Simulation summary

In the lab, In2S3 (I41/amd) shows a band gap of 1.96 eV. We ran G0W0 with spin-orbit coupling on tetragonal In2S3 [I41md, No. 109] and found that its calculated electronic band gap is 3.4 eV.
We ran HSE06 on triclinic Sb7(AsF6)F34 [P-1, No. 2] and found that its calculated electronic band gap is 6.0 eV.
When triclinic Bi2O2(SO3) [P1, No. 1] (no spin) is calculated with HSE06, the calculated electronic band gap is 3.7 eV.
When tetragonal Cu16Cd7ZnO32 [I-4, No. 82] is calculated with PBEsol, the calculated electronic band gap is 0.4 eV.
When Ag16Cd7TcSi8O32 [P1] is calculated with HSE06, the calculated electronic band gap is 0.8 eV.
We ran DD-RSH-CAM with spin-orbit coupling on tetragonal AgAl3As2Te2 [P-4m2, No. 115] and found that its calculated electronic band gap is 1.7 eV.
Experiment gives SrPd2Sb2 (I4/mmm) a band gap of 0 eV (a metal, no gap). When ThCr2Si2-type SrPd2Sb2 [I4/mmm] is calculated with HSE06 with spin-orbit coupling, the calculated electronic band gap is 0.0 eV.
When trigonal K3Tl(TeO3)2 [P-3, No. 147] is calculated with HSE06, the calculated electronic band gap is 3.8 eV.
Measurements on RuSe2 (Pa-3) find an optical gap of 1.0 eV (298 K). When cubic RuSe2 is calculated with r²SCAN, the calculated electronic band gap is 0.5 eV.
When tetragonal Tl2ZnGeTe4 [I-42m, No. 121] is calculated with HSE06, the calculated electronic band gap is 0.9 eV.
When triclinic Y7HgZr8N16 [P-1, No. 2] is calculated with PBEsol, the calculated electronic band gap is 0.0 eV.
We ran HSE06 on tetragonal RbBa4Sb3O [I4/mcm, No. 140] and found that its calculated electronic band gap is 1.6 eV.